Calculated properties

r2SCAN+D3(BJ) gives substitutional P on the Se site (P_Se) (site 4 of 4) in SnSSe (P3m1) (8.33% P) a lattice parameter a of 3.726 angstrom, a lattice parameter c of 24.48 angstrom, an avg. dopant–NN distance (3 neighbors) of 2.606 angstrom and a relative change in volume per atom of -0.529 %. mBEEF gives RbIrPoO6 (P312) (remark: doubtful) a harmonic mean of the directional hole effective masses of 0.799 m0. r2SCAN+D3(BJ) predicts that AgNCO (P2₁/m) (remark: doubtful) has a harmonic mean of the directional hole effective masses of 1.581 m0. HISS predicts that the (100) face of Ti-Co compound Ti₄Co (I4/m) (10.5 Å film) has a density of states within about 0.2 eV of the Fermi energy of 0.631 states/eV per atom. DFT (PBEsol) predicts that neutral antisite Ru on the Sc sublattice (Ru_Sc) in Sc-Nb-Ru-Rh compound ScNbRuRh (F4̄3m) (32-atom cell) has a density of states within about 0.4 eV of the Fermi energy of 0.756 states/eV per atom. DFT (r2SCAN) gives the (010) face of nickel vanadium oxide NiV₂O₆ (Amm2) (8.0 Å film) an electron affinity χ of 6.81 eV. SG4 predicts that the Ti-V-Rh compound TiVRh₂ (P4/mmm) has a density of states within about 0.4 eV of the Fermi energy of 1.237 states/eV per atom and an enthalpy of mixing ΔH_mix from the P4/mmm end members TiRh and VRh of 44.99 meV per atom. AM05 predicts that a neutral Cd vacancy (site 1 of 2) in MgCd2Te3 (P21) (24-atom cell) (remark: doubtful: the moment doesn't fit the electron count, so bands are partly filled on this k-mesh) has a net spin magnetisation per cell of 0.936 μ_B and a maximum spin magnetic moment on a single atom of 0.118 μ_B. DFT (r2SCAN) gives the calcium niobium oxide CaNb₂O₆ (C2/m) a mean atomic volume of 13.8 Å^3/atom. As measured, CaNb2O6 (Pbcn) has a volume of 12.41 Å³/atom (diffraction). AM05 gives Pt substituting for Ni in TiNiP (Pnma) (1 in 8) (remark: doubtful: it includes the strain energy of another functional's geometry) a substitution energy E_sub of 0.58 eV. hybrid DFT (HSE06) gives the (100) face of yttrium platinum arsenide YPt₃As (I4mm) (4.0 Å film) (remark: doubtful: it includes the strain energy of another functional's geometry) a specific surface energy of 1.28 J m-2. hybrid DFT (HSE06) predicts that substitutional W on the Ge site (W_Ge) (site 1 of 2) in GeSe₂ (Fdd2) (1 in 12) has a calculated ε(lowest unoccupied) − ε(highest occupied) of 1.141 eV.